| crystal | symmetry | case | functional | remark | result | observed |
|---|---|---|---|---|---|---|
| WSSe | P3m1 | P3m1 order with 20% unlike pairs | r2SCAN+rVV10 | - | theoretical band gap E_g 0.9 eV | WSSe (R3m): optical gap 1.77 eV (film, 1 layer, 295 K, micro-photoluminescence peak) |
| Al8Ni2PtIrW4 | #42 | - | GGA-PBEsol | doubtful: two programs disagree under PBEsol | Im(ñ) at 589 nm 3.501 | - |
| Ga3Rh4Mg | #65 | - | GGA-PBEsol | - | electronic density of states near the Fermi level (within about 0.2 eV) 0.183 states/eV per atom | - |
| Zn3Se2Te | I-4m2 | - | MN15-L | - | threshold energy for strong absorption (10 per micrometer) 3.192 eV; spectral reflectance at 589 nm 23.36 %; n(589 nm) 2.860; Im(ñ) at 589 nm 0.161; n(193 nm) 1.823; Im(ñ) at 193 nm 2.265 | - |
| In4GaP2As3 | #160 | - | HSE06 hybrid DFT | - | theoretical band gap E_g 0.7 eV | - |
| AlCu2AgTe4 | #121 | - | MS-PBEl | - | electronic density of states near the Fermi level (within about 0.2 eV) 0.634 states/eV per atom | - |
| CsCl-type ScAg | - | +1% equibiaxial strain in (001) | PET-OMat-S (machine-learned potential) | without LO-TO splitting | highest phonon wavenumber at q = 0 (without LO–TO splitting) 158 cm⁻¹ | - |
| B2PAs | #122 | +0.8% uniaxial deformation along [001] | r2SCAN meta-GGA | - | mean atomic volume 13 Å³/atom | - |
| MoAl3C4 | #166 | - | vdW-DF-cx | - | theoretical band gap E_g 0.0 eV | - |
| rocksalt vanadium(IV) carbide | - | - | vdW-DF | - | electronic density of states near the Fermi level (within about 0.2 eV) 0.618 states/eV per atom; ⟨v_F⟩ 4.351 10⁵ m/s | - |
| B2 VRu | Pm-3m | at 16 GPa | SCAN | - | electronic density of states near the Fermi level (within about 0.2 eV) 1.380 states/eV per atom; ⟨v_F⟩ 3.605 10⁵ m/s | - |
| NiAl3 | Pmmm | -0.8% biaxial strain in the (010) plane | GGA-PBEsol | - | mean atomic volume 14 Å³/atom | - |